First-principles data

PBEsol predicts that anatase HfO₂ (pressurized to 9 GPa) has an effective mass of electrons of 0.55 m_e.
MACE-MPA-0 (machine-learned potential) predicts that Ru2GeSi [Pmc21] (remark: without LO-TO splitting) has a highest-frequency Γ mode without LO–TO splitting of 346 cm-1.
PBE predicts that LuIn₂AlO₆ [R3, rhombohedral] has an effective mass of electrons of 0.28 m_e.
PET-OMat-S (machine-learned potential) gives AgCl [P6₃mc, hexagonal] an isotropic shear modulus μ (Hill approximation) of 4.95 GPa, a Young's modulus E in the Hill approximation of 14.06 GPa, an elastic stiffness c11 of 37.26 GPa, an elastic stiffness c12 of 27.23 GPa, an elastic stiffness c13 of 24.67 GPa and an elastic stiffness c33 of 36.38 GPa. In the lab, AgCl (Fm-3m) shows a shear modulus of 8.03 GPa (isotropic average of measured elastic constants) and a Young's modulus of 20 GPa.
HSE06 gives YFeO3 [P63/mmc] (remark: not the ground state) a computed electronic band gap of 2.05 eV. Experiment gives YFeO3 (Pnma) a band gap of 2.58 eV (indirect, n-type).
HSE06@PBE gives InGa2AlAs4 [P-4m2] (-1.2% uniaxial strain along [100]) a computed electronic band gap of 1.14 eV.
LDA gives ordered W₀.₂₅Mo₀.₇₅Te₂ [Pm, monoclinic] an atomic volume of 24.5 Å³/atom.
LDA gives hcp Sc an atomic volume of 22.5 Å³/atom. As measured, it has a volume of 25.00 Å³/atom (diffraction).